Calculated properties

DFT-r2SCAN gives LaYGe2 (space group Pmc21) a hydrostatic bulk modulus of 75.1 GPa.

DFT-r2SCAN gives NiSr$_6$Ba$_2$ (space group Fm-3m, #225) a hydrostatic bulk modulus of 11.8 GPa.

DFT-r2SCAN predicts that HPC-bismuth oxide has a hydrostatic bulk modulus of 80.4 GPa. Experimentally, Bi2O3 (alpha, monoclinic, P21/c) has a bulk modulus of 85.4 GPa (powder, 300 K, high-pressure synchrotron XRD).

DFT-r2SCAN predicts that Al$_2$Ga$_2$As$_2$O$_9$ (space group Pbam, #55) has a hydrostatic bulk modulus of 114 GPa.

DFT-r2SCAN gives Sc2GeO5 (space group C2/c) a hydrostatic bulk modulus of 125 GPa.

DFT-r2SCAN gives Nb$_4$GaSe$_4$S$_4$ (space group F-43m, #216) a hydrostatic bulk modulus of 71.1 GPa.

DFT-r2SCAN gives LuAgS2 (space group I41/amd) a hydrostatic bulk modulus of 56.8 GPa.

DFT-r2SCAN gives TbNaO$_2$ (space group I4$_1$/amd, #141) a hydrostatic bulk modulus of 96.0 GPa.

DFT-r2SCAN predicts that Sc4HfAu5 (space group P4/mmm) has a hydrostatic bulk modulus of 121 GPa.

DFT-r2SCAN gives PdRh$_3$La$_2$As$_4$ (space group P-4m2, #115) a hydrostatic bulk modulus of 135 GPa.

DFT-r2SCAN gives ScB3O6 (space group C2) a hydrostatic bulk modulus of 57.5 GPa.

DFT-r2SCAN predicts that oP10-iron tetraboride has a hydrostatic bulk modulus of 275 GPa. Experiment gives it a bulk modulus of 252 GPa (orthorhombic Pnnm, 300 K, single crystal X-ray diffraction in diamond anvil cell).